Simulation summary

According to r2SCAN, BaRh3Ge2 [P6/mmm] has an average volume per atom of 18.3 Å3/atom. According to r2SCAN, LaMg6In4 [P-6m2] has an average volume per atom of 24.6 Å3/atom. According to r2SCAN, Co3 Ga1 Gd3 [Cmcm] has an average volume per atom of 19.7 Å3/atom. At the r2SCAN+U level, Bi2 Co1 O6 Sn1 [P2$_1$/c] shows an average volume per atom of 12.9 Å3/atom. According to r2SCAN+rVV10, Ag1 K1 Pu1 Se2 Te1 [P2$_1$/m] has an average volume per atom of 29.4 Å3/atom. At the r2SCAN level, B1 Ni4 P1 [C2/c] shows an average volume per atom of 9.8 Å3/atom. According to r2SCAN+rVV10, Pu1 Ra1 S3 [Pnma] has an average volume per atom of 28.3 Å3/atom. At the r2SCAN level, Mn3 Pd6 Zn1 [P$\bar{1}$] shows an average volume per atom of 14.7 Å3/atom. According to r2SCAN, As4 Mg3 Ni4 [Immm] has an average volume per atom of 14.8 Å3/atom. According to r2SCAN+rVV10, Ag1 Cl5 Rb1 Tm1 [C2/c] has an average volume per atom of 29.0 Å3/atom. At the r2SCAN+rVV10 level, La4AuBr5 [C2/m] shows an average volume per atom of 33.4 Å3/atom. At the r2SCAN level, In1 Mn2 Sc6 [Immm] shows an average volume per atom of 21.9 Å3/atom. According to r2SCAN, Co1 Mg1 Y2 [P4/mmm] has an average volume per atom of 24.0 Å3/atom. According to r2SCAN+U+rVV10, Cl6 Fr2 Mo1 Na1 [Fm$\bar{3}$m] has an average volume per atom of 28.5 Å3/atom. According to r2SCAN+U, Cr1 Li1 O2 [Fd$\bar{3}$m] has an average volume per atom of 8.7 Å3/atom. As measured, Cr1 Li1 O2 (R-3m) has a volume of 8.76 Å³/atom (diffraction). According to r2SCAN, Hf2 Si4 V3 [P2$_1$/c] has an average volume per atom of 14.6 Å3/atom.